Computed values

GGA-PBE gives a neutral O-site vacancy (site 1 of 2) in BaZrO$_{3}$ (#140) (supercell size: 30 atoms) a theoretical largest gap near E$_{F}$ of 2.232 eV and a theoretical ε(lowest unoccupied) − ε(highest occupied) of 0.000 eV. Experiment gives undoped BaZrO3 (cubic perovskite, Pm-3m) a band gap of 4.8 eV (powder, UV-visible spectroscopy). GGA-PBE gives the (11$\bar{2}$0) facet of Al$_{3}$P$_{2}$As (#156) (9.8 Å thick film) an electron affinity (EA) of 4.66 eV. GGA-PBE gives a neutral Ga-site vacancy (site 1 of 4) in ordered In$_{0.2}$Ga$_{0.8}$Sb (#8) (supercell size: 30 atoms) an average outward displacement of the defect's nearest neighbors of -0.301 Å and a maximum change in position of a host atom of 0.318 Å. GGA-PBEsol predicts that Cu$_{3}$Zn$_{2}$Pd (#164) has a mass per unit volume of 9.387 g cm⁻³, a mean NN distance of 2.471 Å, a lattice parameter a of 4.129 Å, a lattice parameter c of 5.125 Å, a mean bond length at the Zn site for 8-fold coordination of 2.527 Å and a mean bond length at the Pd site for 8-fold coordination of 2.600 Å. LAK gives a neutral Ca-site vacancy in MgCu2-type CaAl$_{2}$ (supercell size: 24 atoms) a density of states within about 0.4 eV of the Fermi energy of 0.498 states/eV per atom. BLYP gives a neutral W-site vacancy (site 2 of 2) in WN (#194) (supercell size: 32 atoms) a density of states within about 0.4 eV of the Fermi energy of 0.323 states/eV per atom. GGA-PBEsol gives a neutral O-site vacancy (5-fold site) in CaIrO$_{3}$ (#63) (supercell size: 30 atoms) (remark: doubtful) a net spin magnetic moment per cell of 0.003 μB, a max. atomic spin moment m$_{s}$ of 0.001 μB and a DOS spin polarization near E$_{F}$ of -0.93 %. HSE gives the (11$\bar{2}$0) facet of AgGaNBr (#160) (10.0 Å thick film) a theoretical energy gap of 1.58 eV. PET-OMAD-S+D3(BJ) (machine-learned potential) gives a sheet of Hf2ZrS6 (C2/m) (1 layer) a cleavage energy of 0.66 J/m². GGA-PBEsol gives the (111) surface of L12 Ni3Fe (Pm-3m) (8.1 Å film) a WF of 5.17 eV. HSE06@PBE predicts that the (11-20) surface of Ga2AlP3 (P3m1) (3.9 Å film) has an ionisation energy of 6.19 eV. PET-OMat-S (machine-learned potential) predicts that a neutral Mo-on-Cr antisite in MoCrC2 (P-3m1) (36-atom cell, from the pure elements) has a ΔE$_{f}$ of 0.04 eV. GGA-PBE predicts that the (100) facet of ordered Ga$_{0.2}$Al$_{0.8}$As (#44) (6.0 Å thick film) has an electron affinity (EA) of 5.02 eV. GGA-PBE gives neutral antisite Te on the Mo sublattice (next to 3 S and 3 Se) in ordered MoS$_{0.5}$SeTe$_{0.5}$ (#156) (24-atom cell, chemical potentials of the pure elements) (remark: doubtful: it includes the strain energy of another functional's geometry) a ΔE$_{f}$ of 5.78 eV. GGA-PBE gives P on the C site in ordered Si$_{1.5}$Ge$_{0.5}$C (#44) (doped with 25% phosphorus) a density of states within about 0.4 eV of the Fermi energy of 0.155 states/eV per atom. GGA-PBE gives the (10$\bar{1}$0) facet of LuF$_{3}$ (#164) (6.7 Å thick film) an ionisation energy of 8.86 eV.